HfTiN2 (P4/mmm) (1 + 1 superlattice) was studied in GGA-PBEsol, where its DOS within ~0.4 eV of E<sub>F</sub> equals 0.397 states/eV per atom, its directionally averaged bare plasma frequency equals 7.989 eV, its basal-plane Drude plasma energy ħω_p equals 7.988 eV, its intraband plasma frequency ω<sub>p</sub> (E ∥ c) equals 7.992 eV, its product of resistivity and electron mean free path, averaged over directions equals 6.245 10⁻¹⁶ Ω m² and its product of resistivity and electron mean free path in the ab plane equals 6.312 10⁻¹⁶ Ω m². Within GGA-PBEsol, BaAlGeH (P3m1, no. 156) (-1% (0001) biaxial strain) is found to have a modulus of rigidity (Hill average) of 40.74 GPa, an aggregate Young's modulus Y (VRH) of 97.83 GPa, an elastic constant C<sub>11</sub> of 136.7 GPa, an elastic constant C<sub>12</sub> of 34.85 GPa and an elastic constant C<sub>13</sub> of 27.77 GPa. ZnO (F-43m) (+2.4% uniaxial strain along [110]) was studied in GGA-PBEsol, where its effective mass of electrons equals 0.12 m_e. In experiments on unstrained ZnO (P63mc), the electron mass is 0.28 m_e (density-of-states). Within GGA-PBEsol, zinc-blende ZnS is found to have a cell volume per atom of 19.2 Å3/atom. Experimentally, ZnS (F-43m) has a volume of 19.09 Å³/atom (diffraction).